Calculated properties

[BEEF-vdW] zinc telluride, Zr_Zn, 1/16 substitution: substitution energy E_sub = 1.20 eV
[HISS+SOC] Ga3Al2As3Sb2 (space group Cm), (010) surface, 8.3 Å film: IP = 5.51 eV
[PET-MAD-S 1.6 (machine-learned potential)] Zn2Au2YMg(11-20) slab (space group P-3m1), thickness t = 4.4 Å: γ_surf = 1.16 J m-2
[r2SCAN+rVV10] BeCdSn2As4 (space group I-4), (100) surface, 11.6 Å film (remark: doubtful: it includes the strain energy of another functional's geometry): γ_surf = 0.91 J m-2
[rMS-RPBEl] GaHg2CuSe4 (space group I-4): calculated HOMO-LUMO energy gap ΔEHL = 0.000 eV
[r2SCAN+SOC] Ru2LaGeP (space group I4mm): electronic DOS in a window of about ±0.4 eV centered on the Fermi energy = 0.396 states/eV per atom
[r²SCAN] In2HfCl2Br4 (space group C2/m), (001) surface, 6.0 Å film: γ_surf = 0.05 J m-2
[r²SCAN] ZnSr(001) slab (space group Pnma), thickness t = 6.2 Å: work function φ = 2.74 eV
[r²SCAN] TaSrF7(010) slab (space group P2_1/m), thickness t = 7.2 Å: γ_surf = 0.29 J m-2
[r²SCAN] ordered Hf1.5Zr0.5Co2Zn (space group C2): average distance between Hf and its 15 nearest neighbours = 2.967 Å, average distance between Zr and its 15 nearest neighbours = 2.971 Å
[mBEEF] Heusler SnPd2Y(110) slab, thickness t = 4.7 Å (remark: doubtful): electronic DOS in a window of about ±0.2 eV centered on the Fermi energy = 0.530 states/eV per atom
[GGA-PBEsol] AuNi2Zr2 (space group P4/mbm): cell volume per atom = 15.9 Å3/atom
[GGA-PBEsol] Al3PtTi2 (space group P6_3/mmc), Ti_Al (q = 0), pure-element reservoirs, 36-atom supercell: defect formation enthalpy ΔHf = 0.65 eV
[r2SCAN+rVV10] CoYGe2(100) slab (space group Cmcm), thickness t = 8.2 Å: γ_surf = 1.66 J m-2
[GGA-PBEsol] potassium tantalate(11-20) slab (space group R-3), thickness t = 10.9 Å: IP = 6.54 eV
[HISS] TlK2PO4(100) slab (space group Imm2), thickness t = 11.3 Å: calculated minimum direct band gap = 5.135 eV
[GGA-PBEsol] Ta2ScSr3O9 (space group P-3m1), Sc_Sr (q = 0) (site 1 of 2), pure-element reservoirs, 30-atom supercell: defect formation enthalpy ΔHf = 3.25 eV
[GGA-PBEsol] TiHfMg2P3N (space group C2/m): electronic DOS in a window of about ±0.4 eV centered on the Fermi energy = 0.206 states/eV per atom
[GGA-PBEsol] K4AsP3H4 (space group P1): conduction-band effective mass = 0.47 m0
[r²SCAN] strontium metavanadate (space group C2/m): cell volume per atom = 13.1 Å3/atom [measured: SrV2O6 (Pnma): volume = 12.49 Å³/atom (diffraction)]
[HSE12] Al3Pd4Ti(11-20) slab (space group R-3m), thickness t = 10.9 Å: calculated energy band gap = 0.00 eV
[r²SCAN] CoAuS2 (space group P2/c), S_Au (q = 0), 32 atoms per supercell: calculated largest gap near EF = 0.406 eV, calculated HOMO-LUMO energy gap ΔEHL = 0.000 eV
[HSE] U2AsN2 (space group P-3m1): maximum spin magnetic moment on a single atom = 1.276 μ_B [measured: ordered moment = 1.6 μB (for U, 4 K, neutron diffraction)]
[r2SCAN+SOC] InIr4Ti3 (space group P4/mmm), V_Ti (q = 0) (site 2 of 3), pure-element reservoirs, 32-atom supercell (remark: doubtful: it includes the strain energy of another functional's geometry): defect formation enthalpy ΔHf = 2.07 eV
[PET-OMAD-S (machine-learned potential)] PdRhIr (space group P-3m1): formation energy from the elements = 0.01 eV/atom
[GGA-PBEsol] Cu10ZrSr (space group Pmmm), Pd_Cu (site 2 of 5), 1/20 substitution: electronic DOS in a window of about ±0.4 eV centered on the Fermi energy = 0.536 states/eV per atom
[TASK] Co3Ti (space group I4/mmm) (remark: doubtful): electronic DOS in a window of about ±0.2 eV centered on the Fermi energy = 0.880 states/eV per atom, mean Fermi velocity ⟨vF⟩ = 3.128 10⁵ m/s, DOS spin polarization near EF = -68.44 %, maximum spin magnetic moment on a single atom = 1.501 μ_B
[GGA-PBEsol] ZnAu3Ba4 (space group Pmm2), Ga_Zn, 1/4 substitution: substitution energy E_sub = -0.36 eV
[r²SCAN] Pb7SnCu4 (space group P-43m): cell volume per atom = 24.8 Å3/atom
[LDA] Pt5Rh2(001) slab (space group C2/m), thickness t = 18.2 Å (remark: doubtful: it includes the strain energy of another functional's geometry): γ_surf = 2.95 J m-2
[GGA-PBEsol] AlB2P3 (space group P3m1), V_Al (q = 0) (site 1 of 2), 36 atoms per supercell: electronic DOS in a window of about ±0.4 eV centered on the Fermi energy = 0.106 states/eV per atom
[r2SCAN+rVV10] Ba2SrRuO6 (space group R-3), N substituting for O, 1 in 24 (remark: not the ground state): electronic DOS in a window of about ±0.4 eV centered on the Fermi energy = 0.296 states/eV per atom, DOS spin polarization near EF = 94.21 %, total magnetic moment per cell = 7 μ_B, maximum spin magnetic moment on a single atom = 1.255 μ_B